Cs2Pt (P63/mmc); DFT (PBEsol) (remark: doubtful); volume 35.7 Å³/atom
Ta2O5 (Cmmm), +2% uniaxial strain along [010]; DFT (PBEsol); volume 13.7 Å³/atom [lab value: unstrained Ta2O5 (Pmmm): volume 12.73 Å³/atom (diffraction)]
ZrGeSi$_2$O$_8$ (No. 10); DFT (PBEsol); volume 9.5 Å³/atom
Fe$_3$Co$_2$Pt (No. 74), -0.5% biaxial strain in the (001) plane; DFT (PBE); volume 12.3 Å³/atom
GaGeSbS$_4$ (No. 119); MACE-MPA-0 (machine-learned potential); volume 21.4 Å³/atom
dhcp Al; MEAM (force field); volume 16.6 Å³/atom [lab value: Al (Fm-3m): volume 16.41 Å³/atom (diffraction)]
Ni$_4$AuCuSn$_2$ (No. 38), +0.5% uniaxial strain along [100]; DFT (PBEsol); volume 13.6 Å³/atom
MgZn$_2$O$_3$ (No. 9), -4.5% uniaxial strain along [001]; rigid-ion Morse (force field); volume 11.6 Å³/atom
Nb$_2$CN (No. 156), +1.2% uniaxial strain along [1-100]; PET-OMat-S (machine-learned potential); volume 14.0 Å³/atom
Zr$_5$CuSn$_3$ (No. 193), -2% uniaxial strain along [11-20]; PET-OMAD-S (machine-learned potential); volume 20.3 Å³/atom
AgAlOSe (Pmm2), at 2 GPa; revPBE+D3(BJ); volume 20.0 Å³/atom
Ba$_2$SrTi$_3$O$_9$ (No. 164); DFT (PBEsol); volume 12.5 Å³/atom
TaNbGe$_4$ (No. 22); DFT (PBEsol); volume 15.9 Å³/atom
Hf$_3$Zr$_2$N$_5$ (No. 166), -1.5% uniaxial strain along [010]; DFT (PBE); volume 11.8 Å³/atom
15R-ZnS (No. 160); PET-OMat-S (machine-learned potential); volume 20.2 Å³/atom [lab value: volume 19.85 Å³/atom (15-layer polytype, diffraction)]
Zr$_2$NiP (No. 11), +2.4% biaxial strain in the (001) plane; DFT (PBE); volume 17.3 Å³/atom
ScLuTi$_2$O$_6$ (No. 164); MACE-MPA-0 (machine-learned potential); volume 12.1 Å³/atom
GeSi3O8 (Cmmm), +3% biaxial strain in the (001) plane; PET-MAD-S 1.6 (machine-learned potential); volume 8.5 Å³/atom
KSn$_4$P$_3$O$_{12}$ (No. 161), -2.4% biaxial strain in the (0001) plane; SevenNet-l3i5 (machine-learned potential) (remark: doubtful: this method may have relaxed the cell to another structure than the given one); volume 17.9 Å³/atom [lab value: unstrained KSn4P3O12 (R3c): volume 16.74 Å³/atom (293 K, diffraction)]
ZrSnS3Se (P3m1), +0.75% biaxial strain in the (0001) plane; r2SCAN+D3(BJ); volume 23.9 Å³/atom
InGaSe$_2$ (No. 140), +0.8% uniaxial strain along [100]; DFT-LDA; volume 23.6 Å³/atom
TaAsCl (P-6m2), P-6m2 order with 33% unlike pairs; PBE+D3(BJ); volume 19.3 Å³/atom
SnSi$_3$C$_4$ (No. 215), +0.8% uniaxial strain along [111]; DFT-LDA; volume 11.4 Å³/atom
ferroelectric LiNbO3 (R3c), -0.5% biaxial strain in the (10-10) plane; DFT (PBEsol); volume 10.4 Å³/atom [lab value: unstrained LiNbO3 (R3c): volume 10.62 Å³/atom (293 K, diffraction)]